{"compound": "AgTi", "space_group": "Pmma, orthorhombic", "method": "DFT-LDA", "remark": "doubtful: the result may owe much to the strain of another method's geometry", "highest spin magnetic moment among all atomic sites [μ_B]": 0.650}
{"compound": "3R-NbSe2", "measured": "volume = 21.62 Å³/atom (diffraction)", "method": "HSE06+D3(BJ)", "V/N [Å³ per atom]": 20.2}